First-principles data

SnSSe in P21/m | HSE06@PBE | theoretical energy band gap: 1.43 eV [measured: SnSSe (alloy, P-3m1): band gap 1.59 eV (nanostructure, diffuse reflectance)]
ordered Cd₀.₅Hg₀.₅S in R3m, aluminum incorporated on the cadmium sublattice (Al_Cd), site fraction 1/7 | PET-MAD-S 1.6 (machine-learned potential) | substitution energy: -1.14 eV
trirutile FeTa₂O₆, (100) facet, film 9.6 angstroms in thickness | r2SCAN meta-GGA (remark: doubtful: it includes the strain energy of another functional's geometry) | specific surface energy: 1.24 J m⁻²
ordered Sn₀.₅Si₀.₅O₂ in Pmn2₁ | SevenNet-0 (machine-learned potential) | enthalpy of formation: -2.03 eV atom⁻¹
alpha-MoB₂, (10-11) facet, film 6.1 angstroms in thickness | DFT (PBEsol) | electron work function: 4.84 eV
Ga₂AlN₃ in Cm, carbon incorporated on the nitrogen sublattice (C_N) (site 3 of 6), site fraction 1/18 | DFT (PBE) (remark: doubtful: the moment doesn't fit the electron count, so bands are partly filled on this k-mesh) | net spin magnetization integrated over the cell: 0.551 Bohr magnetons | maximum site-projected spin moment: 0.117 Bohr magnetons
CdSnP₂ in R3m, antimony incorporated on the cadmium sublattice (Sb_Cd), site fraction 1/7 | PET-MAD-S 1.6 (machine-learned potential) | substitution energy: 1.35 eV
TiSe in P6₃/mmc, (10-10) facet, film 5.8 angstroms in thickness | DFT-LDA (remark: doubtful: it includes the strain energy of another functional's geometry) | specific surface energy: 0.96 J m⁻²
LaNdZr₂O₇ in Imma | MACE-MPA-0 (machine-learned potential) | mixing energy relative to Nd₂Zr₂O₇ and La₂Zr₂O₇ in the Fd-3m structure: 0.185 meV/atom
Pb₆S₅Se in P2/m, germanium incorporated on the lead sublattice (Ge_Pb) (site 1 of 4), site fraction 1/12 | DFT (PBEsol) | substitution energy: 0.77 eV
Ta3WGe4Si4 in Cm | DFT-LDA (remark: doubtful: it includes the strain energy of another functional's geometry) | enthalpy of formation: -0.34 eV atom⁻¹
CdO in Fm-3m, (110) facet, film 10.0 angstroms in thickness | DFT (PBEsol) | electron work function: 4.96 eV
CsKSnCl₆ in F-43m, (110) facet, film 14.9 angstroms in thickness | WC | E_vac − E_VBM: 7.23 eV
BiSb₃Se₃Te₃, neutral antisite selenium on the tellurium sublattice (Se_Te) (site 3 of 3) in a sheet, supercell of 20 atoms | HSE06 hybrid DFT (remark: doubtful) | electron affinity: 4.44 eV
α-Bi, (11-20) facet, film 11.5 angstroms in thickness | DFT-LDA (remark: doubtful: it includes the strain energy of another functional's geometry) | specific surface energy: 0.49 J m⁻² [measured: Bi (phase not stated): mean surface energy 0.55 J/m² (523 K, approximate value)]
B₃AlN₄ in P3m1 | DFT (PBEsol) | enthalpy of formation: -1.11 eV atom⁻¹
ordered ZnTe₀.₇₅S₀.₂₅ in P-43m, neutral vacant zinc site (Va_Zn), supercell of 32 atoms | DFT (PBEsol) | mean outward relaxation of the nearest neighbours around the defect: -0.149 angstrom | displacement d_max of the most displaced host atom: 0.225 angstrom
ZrTiCl6 in P-31m | PBE+D3(BJ) (remark: doubtful) | density of states N(E) averaged over approximately E_F ± 0.4 eV: 0.380 states/eV per atom | spin polarization around the Fermi energy: 60.35 %
TaSn₂SSe₅, isolated sheet | DFT (PBE) | electron work function: 5.62 eV
ZrMoN2 in P-6m2, (11-20) surface, 8.9 Å film | PET-OMAD-S (machine-learned potential) | specific surface energy: 1.77 J m⁻²
CsTlClI in P4mm, neutral Cs vacancy, 32-atom cell, from the pure elements | DFT (PBEsol) | formation energy E_f: 3.55 eV
CuPt-ordered GaAlAs2 in R3m, (11-20) surface, 8.0 Å film | PET-OMat-S (machine-learned potential) | specific surface energy: 0.63 J m⁻²
BaAg₂SnS₄ in I222, (001) facet, film 12.5 angstroms in thickness | DFT (PBE) | mean NN distance: 2.543 angstrom | height difference between the highest and lowest nuclei in the film: 11.12 angstrom | closest atom–atom distance: 2.389 angstrom
Pt₂SSe₂Te in P3m1, isolated sheet, thickness 1 layer | DFT-LDA (remark: doubtful) | E_vac − E_VBM: 5.39 eV
NbSe2 in P63/mmc, sheet, 3 layers | r2SCAN meta-GGA | density of states N(E) averaged over approximately E_F ± 0.2 eV: 0.828 states/eV per atom
InGa2AlAs4 in Pm, neutral As vacancy (next to 3 Ga and 1 In), 32-atom cell | DFT (PBE) (remark: doubtful) | theoretical maximum gap around the Fermi energy: 0.302 eV
ZrVP in Pnma, (001) facet, film 7.8 angstroms in thickness | r2SCAN meta-GGA | electron work function: 3.84 eV
Zn3S2Se in P3m1, (11-20) surface, 7.7 Å film | GLLB-SC | theoretical energy band gap: 3.98 eV
AlB2-type TaB₂, hafnium incorporated on the tantalum sublattice (Hf_Ta), +0.75% biaxial strain in the (0001) plane, 1/8 doping | DFT (PBEsol) (remark: doubtful: it includes the strain energy of another functional's geometry) | substitution energy: -1.20 eV
rock salt KCl, neutral vacant chlorine site (Va_Cl), supercell of 32 atoms | DFT (PBEsol) | maximum site-projected spin moment: 0.128 Bohr magnetons
ordered Al₀.₅Ga₀.₅Te, isolated sheet | SCAN | E_vac − E_VBM: 5.14 eV
Al3InAs4 in P-43m | DFT (PBE) | V/N: 24.9 Å3/atom